Simulation summary

RbMnF4 (rubidium manganese fluoride) (No. 14)
functional: DFT-PBE
magnetic moment per atom: 0.67 μB per atom

Zr8CuCd (P4/mmm)
functional: DFT-PBEsol
magnetic moment per atom: 0.00 μB per atom

Fe4Rb2Se3S3 (No. 6)
functional: r2SCAN+rVV10
maximum magnetic moment on an individual atom: 3.12 μB
μ0M: 0.00 T
energy of the lowest non-ferromagnetic order relative to the ferromagnetic state: -542 meV per magnetic atom

BaCu2Se2 (barium copper selenide) (No. 62)
functional: DFT-PBE
average volume per atom: 22.1 Å³ per atom
measured: volume = 21.78 Å³/atom (diffraction)